| crystal | space group | case | functional | remark | result | expt. |
|---|---|---|---|---|---|---|
| AlB2-type Ni2Th | - | - | r²SCAN | - | ρ 10.67 g/cm^3; energy above the convex hull of competing phases 33 meV atom⁻¹; cohesive energy 5.43 eV/atom; DOS at the Fermi level 1.08 per eV per atom | - |
| KBiS2 | R-3m | - | HSE06 with spin-orbit coupling | - | computed energy band gap 1.53 eV | optical gap = 1.55 eV (at room temperature, by diffuse reflectance, on a powder) |
| RuIn3 | P42/mnm | - | r2SCAN+rVV10 | - | volume per atom 22.2 Å³/atom | - |
| AlCo2Si2 | P-3m1 | - | r²SCAN | - | volume per atom 12.0 Å³/atom | - |
| Al8FeIn3Sb12 | P1 | - | r2SCAN+rVV10 | - | formation energy -0.15 eV/atom | - |
| AgCr4InS8 thiospinel | - | - | r²SCAN | - | bulk modulus B 88 GPa | - |
| HoBiSe3 | Pnma | - | HSE06 | 4f levels left out | computed minimum direct energy gap 2.06 eV | - |
| CdSe | P4/nmm | (001) surface | r2SCAN+rVV10 | - | E_surf 0.24 J/m^2 | - |
| Lu2MgSe4 | Fd-3m | - | r2SCAN+rVV10 | - | formation energy -1.92 eV/atom | - |
| (100)-oriented Ga2Ni6Sm3 surface | Im-3m | spin-restricted | r²SCAN | - | E_surf 1.49 J/m^2 | - |
| BiScSe3 | Pnma | neutral Se vacancy | r2SCAN+rVV10 | - | change in net magnetic moment per vacancy 0.00 Bohr magnetons | - |
| Ni2Sb2Sr | I4/mmm | spin-restricted | r2SCAN+rVV10 | - | formation energy -0.57 eV/atom | - |
| (010)-oriented Hf7N16Sr8V surface | C2/m | - | r²SCAN | - | E_surf 1.15 J/m^2 | - |
| Ge2I6Pb | R-3m | gallium interstitial defect | the study of a defect in DD-RSH-CAM (with r2SCAN+rVV10's lattice and size correction) | - | EC − ED (DD-RSH-CAM) 0.63 eV; defect acceptor level above the VBM (DD-RSH-CAM) 2.16 eV; min(ET − EV, EC − ET) for the deepest defect level in DD-RSH-CAM 1.03 eV | - |
| Li2CuZn2 | R-3m | (01-18) surface | r²SCAN | - | workfunction 3.56 eV | - |
| (11-22)-oriented OZr2 surface | P312 | - | PBEsol | - | E_surf 1.75 J/m^2 | - |
| LiMnO4Ti | P4322 | - | r2SCAN+U | - | maximum magnetic moment on an individual atom 3.33 Bohr magnetons; magnetisation μ0M 0.00 T; magnetic energy difference ΔE = E_other − EFM (lowest-energy other order) -14 meV per magnetic atom | - |
| CaHfN2 | R-3m | - | r2SCANh | - | computed minimum direct energy gap 2.30 eV; computed band gap with SOC 1.41 eV; ρ 7.89 g/cm^3; energy above the convex hull of competing phases -188 meV atom⁻¹ | - |
| Ag4CuLa5 | P4/mmm | - | r²SCAN | - | volume per atom 27.0 Å³/atom | - |
| F8MnNa2 | Pnma | - | r2SCAN+rVV10 | the magnetic order is undecided | maximum magnetic moment on an individual atom 1.33 Bohr magnetons; magnetisation μ0M 0.10 T; magnetic energy difference ΔE = E_other − EFM (lowest-energy other order) 0.0 meV per magnetic atom | - |
| CuNaTe | P4/nmm | - | HSE06 | - | net spin moment 0.00 μB per atom | - |
| yttrium monocarbide (YC) | C2/m | - | r²SCAN | - | ρ 4.62 g/cm^3; energy above the convex hull of competing phases 106 meV atom⁻¹; cohesive energy 6.22 eV/atom; DOS at the Fermi level 0.47 per eV per atom | - |
| iron(III) niobate (FeNbO4) | C2/m | - | r2SCAN+rVV10 | - | formation energy -2.43 eV/atom | - |
| Ag2CdSnSe3S | P1 | elements: metals | r²SCAN | - | lowest antisite pair formation energy 0.22 eV | - |